{"compound": "kesterite Cu2ZnSiTe4", "method": "HSE06", "atomic volume [Å^3/atom]": 26.9}
{"compound": "Fe2CrW2N5", "space_group": "R3m, No. 160", "method": "r²SCAN", "atomic volume [Å^3/atom]": 9.7}
{"compound": "Mg6Rh3Sn", "space_group": "P4/mmm, No. 123", "method": "GGA-PBEsol", "K0 [GPa]": 69}
{"compound": "2H-LiTaSe2", "system": "carriers: holes", "method": "PBEsol, with HSE06's band energies", "μh (best axis, full matrix elements) [cm²/(V s)]": 250, "ab-plane hole mobility μh for tetragonal, trigonal or hexagonal symmetry [cm²/(V s)]": 250, "μp ∥ c (uniaxial crystal) [cm²/(V s)]": 190, "product of the hole mobility and the 3/2 power of the relative DOS effective mass [cm²/(V s)]": 110, "hole transport relaxation time τh [fs]": 84, "absolute value of the Seebeck coefficient S at p = 10¹⁸ cm⁻³ (p-type, same model) [uV/K]": 380}
{"compound": "Ta2O3F3", "space_group": "C2/c, No. 15", "method": "G0W0@r²SCAN", "G0W0 band narrowing at the Fermi level (r2SCAN starting point) [%]": 5, "occupied bandwidth from G₀W₀ on top of r²SCAN [eV]": 0.48, "G_0W_0(r²SCAN) QP spectral weight Z at the Fermi energy": 0.58}
{"compound": "ZnMnIn4O8", "space_group": "F-43m, No. 216", "method": "r²SCAN+U", "modulus of rigidity [GPa]": 59, "Young's modulus [GPa]": 157}
{"compound": "Ti2NbGaH", "space_group": "P4/mmm, No. 123", "system": "spin-orbit: if heavy", "method": "isotropic Eliashberg theory in r²SCAN", "Tc from the isotropic Eliashberg equations using r2SCAN with any SOC correction applied [K]": 12.7}
{"compound": "BeThO3", "space_group": "Pm-3m, No. 221", "method": "r²SCAN", "atomic volume [Å^3/atom]": 9.7}
{"compound": "LiRuPdSb", "space_group": "P4/nmm, No. 129", "method": "r²SCAN", "formation energy from the elements [eV per atom]": -0.43}
{"compound": "Aurivillius-phase calcium bismuth titanate", "space_group": "Cmc2_1, No. 36", "method": "HSE06, of the electrons alone, at long wavelengths", "refractive index (RI)": 2.334, "n_max − n_min": 0.076}
{"compound": "HfWO5", "space_group": "P-1, No. 2", "method": "r²SCANh", "calculated lowest direct bandgap [eV]": 4.36, "calculated band gap including spin-orbit coupling [eV]": 4.15, "density [g/cm³]": 8.68, "energy relative to competing phases [meV per atom]": 34}
{"compound": "MgSc2O4", "space_group": "Fd-3m, No. 227", "system": "temperature: 300", "method": "Boltzmann equation in r²SCAN", "r²SCAN-calculated mean κph at 300 K [W/mK]": 23.0, "lowest directional κL at 300 K (r2SCAN, phonon BTE) [W/mK]": 23.03, "highest-to-lowest directional ratio of lattice thermal conductivity κl at 300 K obtained by solving the BTE with r2SCAN force constants": 1.00, "r2SCAN BTE mode-averaged phonon linewidth normalized by frequency at 300 K [%]": 1.13, "proportion of κL due to wave-like phonon tunnelling at 300 K (Boltzmann equation, r2SCAN) [%]": 3.10}
{"compound": "nickel sesquioxide", "space_group": "R-3c, No. 167", "method": "r²SCAN", "atomic volume [Å^3/atom]": 8.9}
{"compound": "Ba4Pt3Si16P4", "space_group": "P-43n", "method": "r²SCAN+rVV10", "total magnetic moment per atom [μB/atom]": 0.00}
{"compound": "tungsten(VI) oxide", "space_group": "I-42d, No. 122", "method": "r²SCAN+U", "density [g/cm³]": 5.71, "experiment": "WO3 (P21/c): density 7.16 g/cm³"}
{"compound": "Hg2SnSe4", "space_group": "I-4, No. 82", "method": "r²SCAN+rVV10", "atomic volume [Å^3/atom]": 28.2, "experiment": "volume 27.55 Å³/atom (diffraction)"}
{"compound": "hcp aluminum", "method": "r²SCAN", "modulus of rigidity [GPa]": 29, "Young's modulus [GPa]": 80, "experiment": "Al (Fm-3m): shear modulus 24.5 GPa (commercial purity, 99.0% Al); Al (fcc, Fm-3m): Young's modulus 68.9 GPa (298 K)"}
{"compound": "BiInTe2 (0001)", "space_group": "R-3m, No. 166", "method": "r²SCAN+rVV10", "specific surface energy [J m⁻²]": 0.35}
{"compound": "PtS2", "space_group": "P-3m1", "system": "carriers: electrons", "method": "PBEsol, with HSE06's band energies", "absolute value of the Seebeck coefficient S at n = 10¹⁸ cm⁻³ (n-type, same model) [uV/K]": 510, "HSE06 electron DOS effective mass [m0]": 1.94}
{"compound": "Cu3SeS2", "space_group": "Imm2, No. 44", "method": "r²SCAN, harmonic", "r2SCAN wavenumber of the lowest Γ-point optical phonon (negative when imaginary) [cm^-1]": 71, "maximum Γ-point phonon frequency ω_max (r²SCAN, no non-analytic term correction) [cm^-1]": 317, "softest cell-doubling zone-boundary phonon in r2SCAN (imaginary frequencies given as negative) [cm^-1]": 39, "r2SCAN most negative phonon frequency (0 if no imaginary modes) [cm^-1]": 0, "max. phonon freq. (r2SCAN) [cm^-1]": 321, "⟨ωph⟩ (r2SCAN) [cm^-1]": 184}
{"compound": "Ba2AgO3", "space_group": "Immm, No. 71", "method": "GGA-PBEsol", "density [g/cm³]": 6.75, "energy relative to competing phases [meV per atom]": -55, "total density of states (TDOS) at EF [per eV per atom]": 0.10}
{"compound": "Ra6IrPt", "space_group": "R3, No. 146", "method": "r²SCAN", "atomic volume [Å^3/atom]": 55.2}
{"compound": "CaDyLuTa2WN6", "space_group": "C2221", "system": "(101) surface", "method": "r²SCAN", "specific surface energy [J m⁻²]": 2.12}
{"compound": "palladium dioxide", "space_group": "P-3m1, No. 164", "system": "temperature: 300, bands: hse06, carriers: holes, doping: 20", "method": "AMSET (r²SCAN's bands fitted to HSE06's, without spin-orbit coupling)", "Seebeck coefficient with 10²⁰ holes per cm³ at 300 K by AMSET [μV/K]": 351, "AMSET power factor S²σ at optimal hole doping at 300 K [μW/(cm K²)]": 39.4, "AMSET best-axis power factor S²σ at optimal hole doping at 300 K [μW/(cm K²)]": 47.0, "AMSET peak σS² along the most favorable axis divided by σS² along the least favorable axis at equal p-type doping and 300 K": 1.9, "ZT_max (p-type, T = 300 K, κph assumed)": 0.78}
{"compound": "HgGa2SiSb4", "space_group": "I-42m", "method": "r²SCAN+rVV10", "density [g/cm³]": 6.10, "energy relative to competing phases [meV per atom]": 68, "cohesive energy of the solid [eV per atom]": 2.89}
{"compound": "In3Se4", "space_group": "C2/m, No. 12", "method": "optB88-vdW", "total magnetic moment per atom [μB/atom]": 0.00}
{"compound": "half-Heusler LuPdSb", "method": "r²SCAN", "density [g/cm³]": 9.83, "energy relative to competing phases [meV per atom]": -168, "cohesive energy of the solid [eV per atom]": 4.83}
{"compound": "Nb2I5Br", "space_group": "Pmmn", "system": "(011) surface", "method": "r²SCAN+rVV10", "ionisation energy [eV]": 4.93}
{"compound": "Mg3TaN3F", "space_group": "Pm-3m", "method": "r²SCAN", "density [g/cm³]": 6.45, "energy relative to competing phases [meV per atom]": 94, "cohesive energy of the solid [eV per atom]": 5.16, "total density of states (TDOS) at EF [per eV per atom]": 0.13}
{"compound": "Sc2GaAl5", "space_group": "P4/mmm", "method": "r²SCAN", "K0 [GPa]": 93}
{"compound": "Cs3TaTe4", "space_group": "Pnma, No. 62", "system": "temperature: 300", "method": "Boltzmann equation in r²SCAN+rVV10", "direction-averaged lattice contribution to the thermal conductivity at 300 K from Boltzmann transport theory at the r2SCAN level [W/mK]": 0.17, "lowest directional κL at 300 K (r2SCAN, phonon BTE) [W/mK]": 0.16, "highest-to-lowest directional ratio of lattice thermal conductivity κl at 300 K obtained by solving the BTE with r2SCAN force constants": 1.10, "mean phonon Γ/ω (r2SCAN+vdW, 300 K) [%]": 6.8, "off-diagonal share of the phonon thermal conductivity at 300 K (r2SCAN including dispersion interactions) [%]": 60}
{"compound": "Zn3H2I4", "space_group": "Fdd2, No. 43", "method": "HSE06", "formation energy from the elements [eV per atom]": -0.48}